Computed values

At the PBEsol level, MoNbW₂Ge₂Si₆ [Pm] shows a density of 8.595 g/cm³, a mean distance to the nearest neighbour of 2.619 Å, a lattice constant a of 6.490 Å, a lattice constant b of 3.236 Å, a lattice constant c of 8.006 Å and a β of the conventional cell of 90.01 °.
At the PBE level, Ti₂PbBaO₆ [R3m] shows a density of 6.726 g/cm³, a mean distance to the nearest neighbour of 2.027 Å, a lattice constant a of 5.694 Å, a lattice constant c of 14.14 Å, a mean distance from Ba to its 12 nearest neighbours of 2.866 Å and a mean distance from Pb to its 12 nearest neighbours of 2.877 Å.
According to PBE, Sn₅Si₄C₃ [Cm] has a density of 5.099 g/cm³, a mean distance to the nearest neighbour of 2.104 Å, a lattice constant a of 14.63 Å, a lattice constant b of 3.601 Å, a lattice constant c of 9.682 Å and a β of the conventional cell of 108.7 °.
According to PBEsol, ZrHfGeSiO₈ [I4̄] has a density of 6.871 g/cm³, a mean distance to the nearest neighbour of 1.788 Å, a lattice constant a of 4.794 Å, a lattice constant c of 10.48 Å, a mean distance from Zr to its 8 nearest neighbours of 2.203 Å and a mean distance from Hf to its 8 nearest neighbours of 2.184 Å.
At the PBE level, Sn₃SiC₄ [P4̄3m] shows a density of 6.110 g/cm³, a mean distance to the nearest neighbour of 2.035 Å, a lattice constant a of 4.898 Å, a mean distance from Si to its 4 nearest neighbours of 1.944 Å and a mean distance from Sn to its 4 nearest neighbours of 2.186 Å.
According to LDA, Mg₅CdSe₆ [P3m1] has a density of 3.824 g/cm³, a mean distance to the nearest neighbour of 2.549 Å, a lattice constant a of 4.186 Å, a lattice constant c of 20.25 Å and a mean distance from Mg to its 4 nearest neighbours of 2.546 Å.
According to PBE, luzonite-type Ga₃AlAs₄ has a density of 4.702 g/cm³, a mean distance to the nearest neighbour of 2.483 Å, a lattice constant a of 5.741 Å, a mean distance from Al to its 4 nearest neighbours of 2.479 Å and a mean distance from Ga to its 4 nearest neighbours of 2.488 Å.
According to PBE, NbAu [Pm-3m] has a density of 13.26 g/cm³, a mean distance to the nearest neighbour of 2.868 Å, a mean distance from Nb to its 8 nearest neighbours of 2.868 Å and a mean distance from Au to its 8 nearest neighbours of 2.868 Å.
According to LDA, SnHfCa₂O₆ [P2₁/c] has a density of 6.493 g/cm³, a mean distance to the nearest neighbour of 2.100 Å, a lattice constant a of 5.463 Å, a lattice constant b of 5.653 Å, a lattice constant c of 9.540 Å and a β of the conventional cell of 124.7 °.
According to PBEsol, Al₄In₄AsN₇ [P3m1] has a density of 5.408 g/cm³, a mean distance to the nearest neighbour of 1.997 Å, a lattice constant a of 3.406 Å, a lattice constant c of 22.62 Å, a mean distance from N to its 4 nearest neighbours of 2.062 Å and a mean distance from As to its 4 nearest neighbours of 2.415 Å.
According to PBEsol, Ag₃Ca₃SbPAs [P6̄] has a density of 5.838 g/cm³, a mean distance to the nearest neighbour of 2.790 Å, a lattice constant a of 7.158 Å, a lattice constant c of 4.304 Å, a mean distance from P to its 9 nearest neighbours of 2.882 Å and a mean distance from Sb to its 9 nearest neighbours of 3.012 Å.
According to PBE, Pb₄Te₃S [Pm3̄m] has a density of 7.676 g/cm³, a mean distance to the nearest neighbour of 3.228 Å, a lattice constant a of 6.456 Å, a mean distance from S to its 6 nearest neighbours of 3.228 Å and a mean distance from Te to its 6 nearest neighbours of 3.228 Å.
According to LDA, Pb₂Ge₂Se₂STe₃ [Cm] has a density of 7.277 g/cm³, a mean distance to the nearest neighbour of 2.671 Å, a lattice constant a of 19.59 Å, a lattice constant b of 3.966 Å, a lattice constant c of 6.834 Å and a β of the conventional cell of 103.2 °.
According to PBE, Rb₅CsO₂Br₂ [I4/mmm] has a density of 3.495 g/cm³, a mean distance to the nearest neighbour of 3.038 Å, a lattice constant a of 7.898 Å, a lattice constant c of 11.46 Å, a mean distance from Rb to its 2 nearest neighbours of 2.796 Å and a mean distance from Cs to its 2 nearest neighbours of 2.922 Å.
According to PBE, Sn₄S₇O [P1] has a density of 4.570 g/cm³, a mean distance to the nearest neighbour of 2.404 Å, a lattice constant a of 5.774 Å, a lattice constant b of 6.221 Å, a lattice constant c of 7.237 Å and a mean distance from O to its 3 nearest neighbours of 2.210 Å.
At the PBE+D3(BJ) level, TaZrTe4 [P2/m] shows a density of 8.120 g/cm³, a mean distance to the nearest neighbour of 2.817 Å, a lattice constant a of 6.509 Å, a lattice constant b of 3.748 Å, a lattice constant c of 6.561 Å and a β of the conventional cell of 90.05 °.
At the PBE level, InAlSc₂Y₄N₈ [P1] shows a density of 5.471 g/cm³, a mean distance to the nearest neighbour of 2.183 Å, a lattice constant a of 5.740 Å, a lattice constant b of 6.678 Å, a lattice constant c of 6.684 Å and a mean distance from In to its 6 nearest neighbours of 2.419 Å.
According to LDA, BaSrTiSnO6 [F-43m] has a density of 6.388 g/cm³, a mean distance to the nearest neighbour of 2.128 Å, a lattice constant a of 7.973 Å, a mean distance from Ba to its 12 nearest neighbours of 2.819 Å and a mean distance from Sr to its 12 nearest neighbours of 2.819 Å.
According to PBE, ferroelectric LiNbO3 [R3c] has a density of 4.506 g/cm³, a mean distance to the nearest neighbour of 1.924 Å, a lattice constant a of 5.190 Å, a lattice constant c of 14.02 Å and a mean distance from Nb to its 6 nearest neighbours of 2.022 Å. In the lab, LiNbO3 (R3c) shows a density of 4.65 g/cm³ (trigonal) and a = 5.138, c = 13.848 Å (diffraction).
According to PBE, Rh₂CoIr₃HfAs₄ [Pm] has a density of 12.88 g/cm³, a mean distance to the nearest neighbour of 2.454 Å, a lattice constant a of 7.234 Å, a lattice constant b of 3.717 Å, a lattice constant c of 7.267 Å and a β of the conventional cell of 119.5 °.
At the PBEsol level, In₄PAs₃ [Pmm2] shows a density of 5.390 g/cm³, a mean distance to the nearest neighbour of 2.595 Å, a lattice constant a of 4.270 Å, a lattice constant b of 8.555 Å, a lattice constant c of 6.030 Å and a mean distance from As to its 4 nearest neighbours of 2.632 Å.
At the PBE level, GaIn₂Al₂P₅ [Pm] shows a density of 3.679 g/cm³, a mean distance to the nearest neighbour of 2.423 Å, a lattice constant a of 6.959 Å, a lattice constant b of 4.017 Å, a lattice constant c of 16.58 Å and a β of the conventional cell of 98.10 °.
At the PBEsol level, SnMg₄GeSi₂O₁₂ [P1] shows a density of 3.740 g/cm³, a mean distance to the nearest neighbour of 1.774 Å, a lattice constant a of 5.459 Å, a lattice constant b of 6.856 Å, a lattice constant c of 6.951 Å and a mean distance from Ge to its 4 nearest neighbours of 1.756 Å.
According to PBE, CdMg₅Te₅Se [P31m] has a density of 3.935 g/cm³, a mean distance to the nearest neighbour of 2.733 Å, a lattice constant a of 7.896 Å, a lattice constant c of 7.432 Å, a mean distance from Cd to its 4 nearest neighbours of 2.817 Å and a mean distance from Mg to its 4 nearest neighbours of 2.787 Å.